Calculated properties

1. Hf₃ZrSe₈ (P2/m), -0.75% (100) biaxial strain: HSE06@PBE (remark: doubtful: the step to a band edge, which was taken from another method's bands, may not hold here) calculated band-gap energy 0.84 eV
2. SiSn (P-3m1): GFN1-xTB (tight binding) shear modulus (VRH average) 15.95 GPa, VRH-averaged elastic modulus E 43.71 GPa, elastic stiffness coefficient c11 74.36 GPa, elastic stiffness coefficient c12 40.25 GPa, elastic stiffness coefficient c13 41.96 GPa, elastic stiffness coefficient c33 119.1 GPa
3. Ga₂TeSe (P3̄m1): LDA calculated E_g^dir 0.208 eV; vs experimental value: GaTe0.5Se0.5 (alloy, monoclinic, C2/m): band gap 1.8 eV (nanostructure, photoluminescence)
4. SnAl₂HfO₆ (P4/mmm): HSE06@PBE calculated band-gap energy 2.80 eV